Simulation summary

HSE06@PBE predicts that CaLi2SiO4 (space group P3_121, No. 152) (+2.4% uniaxial strain along [0001]) has a calculated smallest direct gap of 6.798 eV.
DFT-LDA gives ordered In0.5Al0.5P0.5Sb0.5 (space group R3m, No. 160) (-2% biaxial strain in the (0001) plane) a lattice constant a of 4.103 Å, a lattice constant c of 21.19 Å, a density of 4.749 g/cm³, a mean distance to the nearest neighbour of 2.516 Å, a shortest distance from Al to its first shell of neighbours of 2.454 Å and a longest distance from Al to its first shell of neighbours of 2.634 Å.
HSE06@PBE predicts that LuLaSe3 (space group C2/m, No. 12) has a calculated smallest direct gap of 2.087 eV.
GGA-PBEsol predicts that ErNbO4 (space group I-4m2) (+4.5% biaxial strain in the (001) plane) has a lattice constant a of 4.173 Å, a lattice constant c of 10.29 Å, a density of 6.009 g/cm³, a mean distance to the nearest neighbour of 2.029 Å, a shortest distance from O to its first shell of neighbours of 1.932 Å and a longest distance from O to its first shell of neighbours of 2.182 Å.
PBE+D3(BJ) predicts that ScB2N3 (space group P-6m2, No. 187) (on the lattice of AlB2N3) has a mean distance to the nearest neighbour of 1.673 Å and a mean distance from the Sc site to its 3 nearest neighbours of 1.898 Å.
PBEsol+D3(BJ) predicts that ordered ZnS0.5Se0.5 (space group P3m1, No. 156) (+3% uniaxial strain along [11-20]) has an energy relative to the unstrained cell of 3.852 meV/atom and a uniaxial stress, positive in tension of 1.986 GPa.
DFT-LDA gives AlTi2LaO6 (space group Cm, No. 8) (on the lattice of LaTi2SbO6) a density of states within about 0.2 eV of the Fermi level of 0.248 states/eV per atom.
r2SCAN+rVV10 predicts that MoSSe (space group P3m1, No. 156) has a volume of 19.3 Å³ per atom.
GGA-PBEsol predicts that Ni2FeMn (space group Pmmm, No. 47) (remark: not the ground state) has a longest distance from Fe to its first shell of neighbours of 2.480 Å.
GGA-PBE predicts that Cr2F5 (space group C2/c) (spins alternating (110) planes) has a volume of 13.5 Å³ per atom. Experiment gives Cr2F5 (C2/c) a volume of 12.85 Å³/atom (diffraction).
MACE-MPA-0 (machine-learned potential) predicts that NbCs3O8 (space group I-42m, No. 121) has an energy of formation of -1.54 eV per atom.
GGA-PBEsol gives Cd2SeTe (space group Cm) (-2% biaxial strain in the (001) plane) (remark: doubtful: the gap is so narrow that the bands may be inverted) a mean electron mass of 0.05 electron masses.
GGA-PBE predicts that NbN (space group Fm-3m, No. 225) has a bulk modulus of 313 GPa. When NbN (Fm-3m) is measured, the bulk modulus is 319 GPa (on a polycrystal).
MACE-MPA-0 (machine-learned potential) gives Cd2Mg3S3Se2 (space group R3m) a volume of 26.0 Å³ per atom.
GGA-PBEsol gives Zn5MgO6 (space group Cm, No. 8) (-3% uniaxial strain along [100], other dimensions held) a mean electron mass of 0.19 electron masses.
GGA-PBEsol predicts that rhombohedral LaAlO3 (space group R-3c) (at 3 GPa) has a calculated band gap of 3.92 eV. As measured, LaAlO3 (R-3c) at ambient pressure has a band gap of 5.6 eV (single crystal, optical measurement).
revPBE predicts that Co (space group Fm-3m, No. 225) has an elastic constant C12 of 160.6 GPa, an elastic constant C44 of 138.5 GPa, a largest spin moment on one atom of 1.746 μB, a Poisson's ratio (Hill average) of 0.290, a longitudinal speed of sound in a polycrystal of 6.114 km/s and a transverse speed of sound in a polycrystal of 3.322 km/s. As measured, it has a C12 of 160 GPa (298 K), a C44 of 92 GPa (298 K) and a Poisson's ratio of 0.337 (β (fcc), 298 K). As measured, Co (P63/mmc) has a longitudinal speed of sound of 5.73 km/s (298 K) and a transverse speed of sound of 3.1 km/s (293 K). As measured, Co (cubic close-packed (fcc), nanocrystalline, Fm-3m) has an ordered moment of 1.8 μB (film, 21.6 nm, for Co, 300 K, SQUID magnetometry).
PET-OMAD-S (machine-learned potential) predicts that CaB2SnO6 (space group R-3, No. 148) (at 12 GPa) has a volume of 10.1 Å³ per atom. Measurements on CaB2SnO6 (R-3) at ambient pressure find a volume of 10.96 Å³/atom (diffraction).
PET-MAD-S 1.6+D3(BJ) (machine-learned potential) predicts that monoclinic InSe (+1.2% biaxial strain in the (001) plane) has an energy relative to the unstrained cell of 1.601 meV/atom and a mean in-plane stress, positive in tension of 0.775 GPa.
GGA-PBE predicts that Ti2LaCaO6 (space group Fm-3m, No. 225) (at 3 GPa) has a density of states within about 0.2 eV of the Fermi level of 0.260 states/eV per atom.
GGA-PBE predicts that RuZrBa2O6 (space group Fm-3m, No. 225) (at 1.5 GPa) has a net moment of 0.20 μB per atom.
GGA-PBE predicts that CuAuF2 (space group R3m, No. 160) (at 1.5 GPa) has a net moment of 0.06 μB per atom.
GGA-PBEsol predicts that Pb3Eu (space group P4/mmm, No. 123) has an energy of formation of -0.46 eV per atom. In the lab, Pb3Eu (AuCu3 type, Pm-3m) shows a formation enthalpy of -41.94 kcal/mol, or -0.4547 eV/atom (298 K, DTA).
MACE-MPA-0 (machine-learned potential) gives NbRuO4 (space group Cmmm, No. 65) (+2.4% biaxial strain in the (100) plane) an energy relative to the unstrained cell of 16.47 meV/atom and a mean in-plane stress, positive in tension of 9.337 GPa.
r2SCAN meta-GGA predicts that MnFeCo (space group P3m1) (+2.4% uniaxial strain along [11-20]) has a density of states within about 0.2 eV of the Fermi level of 0.924 states/eV per atom, a mean Fermi velocity of 2.969 10⁵ m/s, a spin polarisation near the Fermi level of 16.88 % and a largest spin moment on one atom of 2.679 μB.
PET-OMAD-S (machine-learned potential) predicts that SnO2 (space group P3_121, No. 152) has a volume of 16.5 Å³ per atom. In the lab, SnO2 (P42/mnm) shows a volume of 11.91 Å³/atom (diffraction).
Tersoff (force field) gives BC8 Ge a shear modulus (Hill average) of 37.67 GPa, a Young's modulus (Hill average) of 96.27 GPa and an energy relative to the diamond structure of 262.9 meV/atom. In experiments on Ge (Fd-3m), the shear modulus is 55.3 GPa and the Young's modulus is 131.9 GPa (298 K).
r2SCAN+rVV10 gives SnTiS4 (space group P-3m1, No. 164) (+1.6% biaxial strain in the (0001) plane) a lowest optical phonon at the zone centre (negative if imaginary) of 29.18 cm⁻¹.
r2SCAN+D3(BJ) predicts that ordered GaTe0.5Se0.5 (space group P6_3mc, No. 186) has an energy of formation of -0.52 eV per atom.
GFN1-xTB (tight binding) gives Ga3AlAs4 (space group P3m1) a volume of 23.4 Å³ per atom.
DFT-LDA predicts that InLiOTe (space group Pmm2, No. 25) (+1.6% biaxial strain in the (001) plane) has a volume of 19.9 Å³ per atom.
GGA-PBEsol gives Au2C (space group P42/mnm) a density of 14.79 g/cm³, a mean distance to the nearest neighbour of 2.129 Å, a lattice constant a of 4.980 Å, a lattice constant c of 3.678 Å and a mean distance from the Au site to its 3 nearest neighbours of 2.247 Å.